| formula | symmetry | theory | remark | result | observed |
|---|---|---|---|---|---|
| hexagonal Hf<sub>4</sub>RuAlC<sub>2</sub> | P-6m2, #187 | r2SCAN+SOC | - | formation energy -0.72 eV per atom | - |
| HfWPt4 | Pmmm | r2SCAN-L | - | D(E) averaged from about 0.2 eV below to about 0.2 eV above E<sub>F</sub> 0.502 states/eV per atom | - |
| monoclinic hafnium(IV) sulfide | P2<sub>1</sub>/c, #14 | r2SCAN+D3(BJ)-ATM | - | lowest optical phonon frequency at Γ (imaginary shown as negative) 75.87 cm^-1; direction-averaged optical dielectric constant 9.567; long-wavelength index of refraction (isotropic average) 3.093 | HfS2 (P-3m1): electronic permittivity = 6.2 (in the basal plane, infrared reflectivity), refractive index = 2.49 |
| Be3ZnSe4 | P-43m | AM05 | - | computed smallest direct gap 2.646 eV | - |
| tetragonal ordered PbS<sub>0.25</sub>Se<sub>0.75</sub> | P4/mmm, #123 | r2SCAN meta-GGA | without LO-TO splitting | highest Γ-point phonon frequency 175 cm^-1 | - |
| tetragonal bismuth oxyselenide | I4/mmm, #139 | DFT (PBEsol) | - | V/N 18.2 Å³/atom | volume = 18.49 Å³/atom (diffraction) |
| tetragonal Rb<sub>2</sub>MgSiS<sub>4</sub> | I-42m, #121 | DD-RSH-CAM | - | computed smallest direct gap 5.810 eV | - |
| cubic Sc<sub>3</sub>FeO | Pm-3m, #221 | PBEsol+DMFT | - | maximum dynamically screened moment of a d shell in the paramagnetic state 1.821 μ_B; max. instantaneous d moment 2.384 μ_B; quasiparticle mass enhancement 3.398 | - |